cubic caesium manganese fluoride | DFT (PBEsol) (remark: not the ground state) | modulus of rigidity (Hill average) 30.84 GPa | aggregate Young's modulus Y (VRH) 80.69 GPa | c11 110.4 GPa | c12 50.07 GPa | c44 31.30 GPa | max. atomic spin moment m_s 4.468 μB [experiment: ordered moment 4.77 μB (for Mn, 10 K, neutron powder diffraction)]
HfNiSi4 in R-3m, rhombohedral | MACE-MPA-0 (machine-learned potential) | modulus of rigidity (Hill average) 58.32 GPa | aggregate Young's modulus Y (VRH) 148.7 GPa | c11 158.7 GPa | c12 68.72 GPa | c13 75.05 GPa | c33 264.4 GPa